MACE-MPA-0+D3(BJ) (machine-learned potential) run on BaSrHf2O6 (Fm-3m) finished: longitudinal speed of sound in a polycrystal = 6.218 km/s, transverse speed of sound in a polycrystal = 3.605 km/s, elastic Debye temperature = 490.6 K
r²SCAN run on rocksalt tin selenide (Fm-3m) finished: longitudinal speed of sound in a polycrystal = 4.011 km/s, transverse speed of sound in a polycrystal = 2.315 km/s, elastic Debye temperature = 254.4 K; vs lab value: SnSe (Pnma): transverse speed of sound = 1250 m/s (ultrasonic pulse echo), Debye temperature = 189 K (polycrystal, calorimetric, T^3 term of the low-temperature heat capacity); SnSe (α, Pnma): longitudinal speed of sound = 2717 m/s
SevenNet-0 (machine-learned potential) run on CsCl-type IrGa (Pm-3m) finished: longitudinal speed of sound in a polycrystal = 3.905 km/s, transverse speed of sound in a polycrystal = 1.111 km/s, elastic Debye temperature = 155.0 K
MACE-MPA-0 (machine-learned potential) run on KBaZrNbO6 (F-43m) finished: longitudinal speed of sound in a polycrystal = 7.219 km/s, transverse speed of sound in a polycrystal = 4.118 km/s, elastic Debye temperature = 559.6 K
EAM (force field) run on fcc nickel finished: longitudinal speed of sound in a polycrystal = 5.870 km/s, transverse speed of sound in a polycrystal = 3.181 km/s, elastic Debye temperature = 476.5 K; vs lab value: longitudinal speed of sound = 6.04 km/s (polycrystal, 295 K), transverse speed of sound = 3 km/s (isotropic), Debye temperature = 450 K (fcc)
PET-OMat-S (machine-learned potential) run on Nb4CN3 (Pm-3m), on the lattice of Hf4CN3 finished: longitudinal speed of sound in a polycrystal = 6.927 km/s, transverse speed of sound in a polycrystal = 3.704 km/s, elastic Debye temperature = 539.9 K
PET-MAD-S 1.6 (machine-learned potential) run on KInSn (F-43m) finished: longitudinal speed of sound in a polycrystal = 3.158 km/s, transverse speed of sound in a polycrystal = 1.752 km/s, elastic Debye temperature = 180.1 K
PET-OMat-S (machine-learned potential) run on Pt7Au (Fm-3m) finished: longitudinal speed of sound in a polycrystal = 3.784 km/s, transverse speed of sound in a polycrystal = 1.472 km/s, elastic Debye temperature = 197.8 K
MACE-MPA-0+D3(BJ) (machine-learned potential) run on K8Te3Se (Pm-3m) finished: longitudinal speed of sound in a polycrystal = 2.855 km/s, transverse speed of sound in a polycrystal = 1.563 km/s, elastic Debye temperature = 149.7 K
MACE-MPA-0 (machine-learned potential) run on In3Te4 (Fd-3m) finished: longitudinal speed of sound in a polycrystal = 2.986 km/s, transverse speed of sound in a polycrystal = 1.272 km/s, elastic Debye temperature = 131.1 K
MACE-MPA-0 (machine-learned potential) run on TiCo4Al (F-43m) finished: longitudinal speed of sound in a polycrystal = 6.394 km/s, transverse speed of sound in a polycrystal = 3.189 km/s, elastic Debye temperature = 463.4 K
PET-OMAD-S+D3(BJ) (machine-learned potential) run on antifluorite lithium selenide finished: longitudinal speed of sound in a polycrystal = 4.859 km/s, transverse speed of sound in a polycrystal = 2.982 km/s, elastic Debye temperature = 385.6 K